Task: estimate the r²SCAN result for FeCoNi2 (space group P4/mmm).
Answer: site magnetic moment (max.) 3.05 μB, magnetisation μ_0M 1.60 T, magnitude of the spin polarisation P at the Fermi energy 54 % and E(lowest non-FM order) − E(FM) 128 meV per magnetic atom

Task: estimate the PBE0 result for LuCdF5 (space group P21/c).
Answer: theoretical direct band gap 7.60 eV and volumetric mass density 7.09 g cm⁻³

Q: What does r²SCAN give for Y2SnSe2 (space group P4/nmm)?
A: The second-highest principal plasma energy divided by the highest is 1, the total solar absorptance of a smooth, flat surface is 54 %, the T_vis (daylight, 10 nm thick film) is 51 %, the −ε_1/ε_2 at 633 nm is 0.00, the reflectivity at 633 nm is 38 % and the reflectance contrast between polarisations at 633 nm is 8 points.

Q: What does r²SCAN give for MgZrH4 (space group P4/mmm)?
A: The volumetric mass density is 3.75 g cm⁻³, the signed distance to the hull of all other phases (positive above) is 52 meV per atom, the cohesive energy is 3.20 eV atom⁻¹ and the DOS(E_F) is 0.19 per eV per atom.

Q: What does vdW-DF3-opt2 give for Ga3SiAsTeSe2 (space group P3m1)?
A: The theoretical band-gap energy is 0.47 eV.

Task: estimate the GGA-PBEsol result for Ti4Ag9C3 (space group R-3m).
Answer: bulk modulus B_0 134 GPa

Q: What does r²SCAN give for FeIr8 (space group I4/mmm)?
A: The atomic volume is 14.0 Å^3/atom.

Q: What does r²SCAN+rVV10 give for RbHg3Cd3GeAs3S12 (space group R3)?
A: The volumetric mass density is 4.87 g cm⁻³ and the cohesive energy is 2.95 eV atom⁻¹.

Task: estimate the r²SCAN result for HBO2 (space group P21) (remark: without LO-TO splitting).
Answer: highest phonon wavenumber at q = 0 (without LO–TO splitting) 2929 cm^-1

Q: What does strained cells' stresses (r²SCAN) give for Na3HTe (space group Pnma)?
A: The longitudinal (P-wave) modulus fed into AMSET is 37 GPa.

Task: estimate the r²SCAN result for Pd2Ga2Al (space group P-3m1).
Answer: bulk modulus B_0 133 GPa

Q: What does r²SCAN give for HfN (space group P63/mmc)?
A: The minimum plasma energy over polarizations is 3.81 eV, the second-highest principal plasma energy divided by the highest is 0.79, the total solar absorptance of a smooth, flat surface is 25 %, the T_vis (daylight, 10 nm thick film) is 40 %, the −ε_1/ε_2 at 633 nm is 1.41 and the reflectivity at 633 nm is 78 %.

Q: What does a Pourbaix diagram (r²SCAN+rVV10, with tabulated energies of ions and oxides) give for PdO2 (space group Pbcn) (pH: 7)?
A: The thermodynamic driving force for aqueous decomposition at pH 7 and a potential of 1.23 V is 0.00 eV atom⁻¹, the proportion of atoms other than O and H forming aqueous or gaseous species at 1.23 V and pH 7 is 0.00 % and the Pilling–Bedworth ratio for the O-containing solids formed at pH 7 and 1.23 V is 0.0.

Q: What does Boltzmann equation in PBEsol give for Ba6SrCa2Al6O18 (space group R-3m) (temperature: 600)?
A: The PBEsol-BTE average phonon linewidth normalized by frequency at 600 K is 11.10 %.

Q: What does r²SCAN+rVV10 give for NaAgGaAlO4 (space group P21)?
A: The magnetic moment per atom is 0.00 μB per atom.

Q: What does r²SCAN give for Ga3AlN4 (space group P63mc)?
A: The formation energy per atom is -0.90 eV atom⁻¹.